At the r²SCAN+rVV10 level, BaAgH [Cmcm, orthorhombic] shows a ΔE_f of -0.38 eV atom⁻¹.
At the r2SCAN meta-GGA level, cesium tetrafluoroaurate [I4̄m2, tetragonal] shows an electronic contribution to the dielectric constant of 1.90, a frequency of the lowest Γ-point optical mode of 50 cm-1 and a max. Gamma-point phonon frequency (incl. LO/TO splitting) of 621 cm-1.
At the r²SCAN, from the optical spectrum level, CaLuNi₂P₂ [P6₃/mmc, hexagonal] shows a Drude plasma energy ħω_p of 4.03 eV.
According to r2SCAN meta-GGA, Na₃Nb₃O₆(BO₃)₂ [P6̄2m, hexagonal] has a ΔE_f of -2.65 eV atom⁻¹.
At the r2SCAN meta-GGA level, PbPt(CN)₄ [P2/c, monoclinic] shows an electronic contribution to the dielectric constant of 3.97.
At the r²SCAN+rVV10, from the Fermi surface level, Li₄Mg₂Al₅H₅ [R3̄m, rhombohedral] shows a mean plasma energy ħω_p of 4.96 eV.
According to r²SCAN+rVV10, Sb₂SeS₂ [R3m, rhombohedral] has a net spin moment of 0.00 μB per atom.
At the HSE06 hybrid DFT level, K₂Mg₃SiAs₄ [C222, orthorhombic] shows a theoretical direct gap E_g^dir of 2.02 eV.
At the r²SCAN+rVV10 level, orthorhombic indium monosulfide shows an electron density-of-states effective mass of 0.54 mₑ, an effective electron mass m_n* in the direction of lowest mass of 0.17 mₑ, a maximum directional electron effective mass of 0.51 mₑ, an energy of the next band above the CBM at the same k-point, relative to the CBM of 0.99 eV, a m*_DOS,h of 0.75 mₑ and a m_h* along the lightest direction of 0.30 mₑ. Measurements on InS (Pnnm) find an electron mass of 0.4 m_e (orthorhombic).
According to r2SCAN meta-GGA, CaAuCd [Pnma, orthorhombic] has a planar-surface α_s of 33 %, a localised surface plasmon Q factor (−ε_1/ε_2) for 350 nm light of 0.61, a reflectivity at 350 nm of 49 %, a visible light transmittance of a film 10 nm thick of 27 % and a reflectance difference between polarizations at 350 nm of 21 points.
At the HSE06+D3 level, ordered In₀.₅Ga₀.₅Te [R3m, rhombohedral] shows an average volume per atom of 31.1 Å³/atom.
According to r²SCAN+U, double perovskite barium magnesium tungstate has an average volume per atom of 13.4 Å³/atom. Experimentally, Ba2MgWO6 (Fm-3m) has a volume of 13.32 Å³/atom (diffraction).
According to r2SCAN meta-GGA, ZnHfF₆ [P2₁/c, monoclinic] has a ΔE_f of -3.51 eV atom⁻¹.
At the r2SCAN meta-GGA level, Cs2NaSb [P63/mmc] shows a theoretical direct gap E_g^dir of 0.85 eV.
At the HSE06 hybrid DFT level, Tl₂SnI₄ [Pbam, orthorhombic] shows a theoretical direct gap E_g^dir of 2.78 eV.
According to Boltzmann equation in PET-MAD, on a structure that the potential relaxed and DFT didn't, Cs₂SnSb₂ [Ibam, orthorhombic] (temperature: 300) has a mean phonon thermal conductivity κ_ph at 300 K from the Peierls-Boltzmann equation with a learned interatomic potential of 0.65 W/(m K), a largest eigenvalue of the κ_l tensor at 300 K (MLIP + BTE) of 1.06 W/(m K), a Boltzmann-transport lattice thermal conductivity κ_l along the poorest-conducting direction at 300 K from a machine-learned force field of 0.39 W/(m K), a κ_L anisotropy (max/min) at 300 K from the phonon BTE with an ML potential of 2.73, a κ_L,avg (300 K, isotopically pure, BTE, MLIP) of 0.66 W/(m K) and an average phonon broadening relative to mode frequency at 300 K from the BTE with a machine-learning force field of 2.9 %.